Simulation summary

## Sr2Nb2O7 (strontium pyroniobate) (C2/m), (110) surface plane, 5.6 Å film
SevenNet-0 (machine-learned potential) results
surface energy: 0.53 J/m2

## InAlPAs (P-4m2), cadmium on the aluminum site, 6.25% Cd
HSE results
theoretical gap between filled and empty levels: 0.000 eV

## KNa3O2 (Imma)
r²SCAN+D3(BJ) results
remark: doubtful: it includes the strain energy of another functional's geometry
energy of mixing from K2O and Na2O in the P42/mnm structure: 26.61 meV/atom

## GaS (C2/m), sheet, 2 layers
HSE06+D3(BJ) results
ionization energy: 6.34 eV
measured: GaS (P63/mmc): ionisation energy = 6.5 eV (ultraviolet photoemission in ultrahigh vacuum)

## Ag5In2Sn2(010) surface (P-1), 15.2 Å film
PET-OMAD-S (machine-learned potential) results
surface energy: 0.64 J/m2

## Ba3AlO5 (I4/mcm), lead on the aluminum site, 1 in 8
vdW-DF-cx results
density of states within about 0.4 eV of the Fermi level: 0.794 states/eV per atom

## ScMnRuSi2(100) surface (I-4m2), 3.9 Å film
PBEsol+DMFT results
largest lasting moment of a d shell in the paramagnet: 3.668 μB
largest instantaneous moment of a d shell: 3.786 μB

## Y3Sb2Te (P-3m1)
r²SCAN+D3(BJ)-ATM results
volume: 29.4 Å³/atom

## HfZr4Zn5 (P4/mmm), (110) surface, 9.3 Å film
r²SCAN+SOC results
density of states within about 0.2 eV of the Fermi level: 0.745 states/eV per atom

## Hf3ZrS5Te3 (Pm), neutral Hf vacancy (4-fold site), 24-atom cell, from the pure elements
HSE06+D3(BJ) results
remark: doubtful: it includes the strain energy of another functional's geometry
defect formation energy: 5.99 eV

## La2Pd4ZnHg3 (C222)
GGA-PBEsol results
energy of formation: -0.53 eV/atom

## C40 tantalum disilicide(11-20) surface (P6422), 7.9 Å film
r²SCAN+SOC results
density of states within about 0.2 eV of the Fermi level: 0.455 states/eV per atom

## HBiSe2O6 (Cc)
HSEsol+SOC results
theoretical band gap: 4.11 eV

## TaTi3C4 (Pm-3m), neutral carbon self-interstitial, 32-atom cell
LAK results
density of states within about 0.4 eV of the Fermi level: 0.236 states/eV per atom

## NbW5Mo4(110) surface (P4/mmm), 6.7 Å film
r²SCAN results
surface energy: 3.32 J/m2

## Hf3ZrRu4 (Pmmm), neutral Zr-on-Ru antisite (next to 4 Hf and 4 Zr), 32-atom cell
r²SCAN results
density of states within about 0.4 eV of the Fermi level: 0.407 states/eV per atom

## K2NaNbO4(100) surface (I-4), 8.6 Å film
BEEF-vdW results
electron affinity: 1.91 eV

## Cs2PbCl2Br2(100) surface (I4/mmm), 8.4 Å film
HISS results
theoretical band gap: 3.93 eV

## TaV2Ni (Ama2)
PET-OMat-S (machine-learned potential) results
energy of formation: -0.10 eV/atom

## monoclinic zirconium dioxide (P21/c), germanium on the oxygen site (3-fold site), 1 in 16
AM05 results
remark: doubtful: it includes the strain energy of another functional's geometry
substitution energy: 9.06 eV

## Mn3Pt2Ni5 (Pmmm), (110) surface, 8.4 Å film
r²SCAN results
mean distance to the nearest neighbour: 2.495 Å
distance between the film's outermost nuclei: 6.636 Å
shortest distance between two atoms: 2.439 Å

## As2SSe2 (R-3m), neutral As-on-S antisite, 35-atom cell
DFT-LDA results
remark: doubtful: the cells may differ in a second way, such as a distortion that only some of them made, so their differences needn't come from the stated change
theoretical widest gap near the Fermi level: 0.542 eV
measured: undoped As2SSe2 (amorphous): optical gap = 1.62 eV (298 K, photon energy where absorption coefficient is about 8 cm-1, optical transmission)

## TaV5C6 (C2/m), neutral C vacancy (site 2 of 2), 36-atom cell, from the pure elements
GGA-PBEsol results
defect formation energy: -0.31 eV

## FeIr2Rh (I4/mmm)
GGA-PBEsol results
energy of formation: -0.04 eV/atom